First-principles data

Q: What does DFT (PBEsol) give for CoNi2Si6 (space group Immm, No. 71)?
A: The total density of states (TDOS) at EF is 0.146 states/eV per atom.

Task: estimate the PBE+D3(BJ) result for tungsten disulphide (space group P6_3/mmc, No. 194).
Answer: a 3.154 Å, lattice constant c 12.13 Å, crystal density 7.882 g/cm^3, mean nearest-neighbour (NN) spacing 2.407 Å and shortest distance between tungsten and a neighbouring atom 2.407 Å
As measured, WS2 (P63/mmc) has a = 3.153, c = 12.343 Å (hexagonal 2H, powder, 300 K, X-ray PDF refinement) and a density of 7.725 g/cm³ (single crystal, X-ray density, X-ray diffraction).

Task: estimate the DFT (PBEsol) result for Al2CoCu (space group P4/mmm) (+2.4% uniaxial strain along [110]).
Answer: lowest optical phonon frequency at Γ (imaginary shown as negative) 152.2 cm⁻¹

Task: estimate the r2SCAN meta-GGA result for MnSiN2 (space group Pna21) (spins ferromagnetic).
Answer: a 5.287 Å, b-axis length 6.516 Å, lattice constant c 5.083 Å, crystal density 4.212 g/cm^3 and mean nearest-neighbour (NN) spacing 1.838 Å
Measurements on MnSiN2 (Pna21) find a = 5.271, b = 6.521, c = 5.071 Å (diffraction, on the paper's own axes). Measurements on MnSiN2 (β-NaFeO2 type, Pna21) find a density of 4.22 g/cm³ (directly measured, not X-ray).

Q: What does r2SCAN meta-GGA give for Sr2ZrNbO6 (space group P4/mmm, No. 123)?
A: The a is 4.094 Å, the lattice constant c is 8.196 Å, the crystal density is 5.504 g/cm^3 and the mean nearest-neighbour (NN) spacing is 2.201 Å.

Task: estimate the vdW-DF2 result for β-silver sulfoiodide.
Answer: volume 27.3 Å³/atom
In the lab, it shows a volume of 23.39 Å³/atom (diffraction).

Q: What does MACE-MPA-0 (machine-learned potential) give for SrPbSn2O6 (space group I-42m, No. 121) (+2% uniaxial strain along [001])?
A: The ΔE vs. the undeformed cell is 3.076 meV/atom and the σ (uniaxial, tension positive) is 3.494 GPa.

Task: estimate the PET-MAD-S 1.6 (machine-learned potential) result for NaCl-type lanthanum monoantimonide (remark: without LO-TO splitting).
Answer: top zone-centre optical mode 112 cm⁻¹

Task: estimate the r2SCAN meta-GGA result for LaYO3 (space group P3m1) (+4.5% biaxial strain in the (10-10) plane, other dimensions held).
Answer: mean nearest-neighbour (NN) spacing 2.362 Å, minimum first-shell coordination distance d_min of Y 2.251 Å and first-shell Y bond distance (max.) 2.279 Å

Task: estimate the MS2 result for MoVS4 (space group P-6m2, No. 187).
Answer: net spin moment 0.15 μB per atom

Task: estimate the MACE-MPA-0 (machine-learned potential) result for rocksalt chromium mononitride (space group Fm-3m, No. 225) (remark: not the ground state).
Answer: bulk modulus K 145 GPa
Experiment gives it a bulk modulus of 257 GPa (powder, 300 K, synchrotron X-ray diffraction in a large-volume press).

Task: estimate the LAK result for In3GaTe2Se2 (space group C2, No. 5) (-0.8% uniaxial strain along [001]).
Answer: calculated energy gap 1.21 eV

Q: What does GFN1-xTB (tight binding) give for HfSi5C6 (space group P3m1)?
A: The stiffness matrix element C11 is 344.2 GPa, the stiffness matrix element C12 is 110.5 GPa, the stiffness matrix element C13 is 78.87 GPa, the stiffness matrix element C33 is 358.0 GPa and the stiffness matrix element C44 is -2.94 GPa.

Q: What does DFT-LDA give for PbHg5SeTe5 (space group P3m1) (remark: doubtful: it includes the strain energy of another functional's geometry)?
A: The E_f is -0.09 eV/atom.

Task: estimate the DFT (PBEsol) result for MoFeB2 (space group Pmc2_1, No. 26) (+2% biaxial strain in the (100) plane, other dimensions held).
Answer: mean nearest-neighbour (NN) spacing 2.004 Å, minimum first-shell coordination distance d_min of Mo 2.279 Å and first-shell Mo bond distance (max.) 2.374 Å

Q: What does PBE0 give for hafnium titanate (space group I-4m2, No. 119) (at 5 GPa)?
A: The calculated energy gap is 4.61 eV.
In experiments on HfTiO4 (orthorhombic, Pbcn), the optical gap is 3.42 eV (nanostructure, nanocrystalline sputtered film, allowed indirect transition, optical transmission).

Task: estimate the DFT (PBE) result for A15 triniobium germanide.
Answer: DOS within ~0.2 eV of EF 1.343 states/eV per atom

Task: estimate the PET-OMat-S (machine-learned potential) result for rocksalt germanium carbide (space group Fm-3m, No. 225) (-1.5% biaxial strain in the (001) plane) (remark: without LO-TO splitting).
Answer: top zone-centre optical mode 267 cm⁻¹

Q: What does DFT (PBE) give for B1 niobium(IV) carbide?
A: The DOS within ~0.2 eV of EF is 0.371 states/eV per atom and the avg. Fermi velocity vF is 8.037 10⁵ m/s.

Q: What does DFT (PBEsol) give for LaEuP2O8 (space group I-4m2, No. 119) (-1% biaxial strain in the (110) plane)?
A: The (110) out-of-plane strain is 1.532 %.

Q: What does r2SCAN meta-GGA give for a freestanding sheet of SnGeBi4Se8 (+2% biaxial strain in its plane)?
A: The mean nearest-neighbour (NN) spacing is 2.840 Å, the thickness between the outermost atoms is 10.66 Å, the minimum first-shell coordination distance d_min of Sn is 2.803 Å and the first-shell Sn bond distance (max.) is 2.842 Å.

Q: What does PET-OMAD-S (machine-learned potential) give for TaMoN2 (space group P-6m2, No. 187)?
A: The volume is 10.3 Å³/atom.

Q: What does HSE06@PBE give for MgSn3O4 (space group P4mm, No. 99) (at 8 GPa)?
A: The calculated energy gap is 0.47 eV.

Task: estimate the revPBE result for Zn3S2Se (space group Imm2, No. 44) (-3% biaxial strain in the (010) plane).
Answer: volume 21.0 Å³/atom

Task: estimate the PET-OMat-S (machine-learned potential) result for Hf2Zr2VN5 (space group R-3m, No. 166).
Answer: bulk modulus K 238 GPa

Q: What does DFT (PBEsol) give for CdSe (space group Fm-3m) (+2.4% uniaxial strain along [111]) (remark: without LO-TO splitting)?
A: The top zone-centre optical mode is 104 cm⁻¹.
When unstrained CdSe (wurtzite, P63mc) is measured, the zone-centre TO phonon is 174 cm⁻¹ (E1, Raman).

Task: estimate the DFT (PBEsol) result for BaPbZr2O6 (space group I4mm).
Answer: calculated direct gap Eg,dir 3.343 eV

Task: estimate the MACE-MPA-0+D3(BJ) (machine-learned potential) result for cinnabar mercuric telluride.
Answer: VRH shear modulus G 13.90 GPa, Young's modulus (Voigt–Reuss–Hill average) 36.35 GPa, stiffness matrix element C11 46.74 GPa, stiffness matrix element C12 15.95 GPa, stiffness matrix element C13 27.48 GPa and stiffness matrix element C33 54.16 GPa
Experimentally, HgTe (F-43m) has a shear modulus of 14.7 GPa and a Young's modulus of 39.4 GPa (290 K, Hill average from single-crystal stiffnesses).

Q: What does CHGNet 0.3.0 (machine-learned potential) give for ruthenium metal (space group Fm-3m, No. 225)?
A: The polycrystalline longitudinal sound velocity is 5.338 km s⁻¹, the speed of sound (shear waves, polycrystal) is 1.910 km s⁻¹ and the Debye temperature ΘD from the average sound velocity is 268.3 K.
Experiment gives Ru (P63/mmc) a Debye temperature of 600 K (0 K). Experiment gives Ru (hcp, P63/mmc) a longitudinal speed of sound of 6534 m/s and a transverse speed of sound of 3740 m/s.

Task: estimate the MACE-MPA-0 (machine-learned potential) result for a freestanding sheet of VReS4 (-1% biaxial strain in its plane).
Answer: ΔE vs. the undeformed cell 2.281 meV/atom and average in-plane stress (tensile positive) -1.260 N/m

Q: What does DFT (PBEsol) give for delafossite copper indium oxide (+1.6% biaxial strain in the (11-20) plane, other dimensions held)?
A: The mean nearest-neighbour (NN) spacing is 1.938 Å, the minimum first-shell coordination distance d_min of In is 2.204 Å and the first-shell In bond distance (max.) is 2.219 Å.

Task: estimate the r2SCAN meta-GGA result for B2 MgSc (space group Pm-3m, No. 221) (+1.6% uniaxial strain along [110]).
Answer: volume 23.5 Å³/atom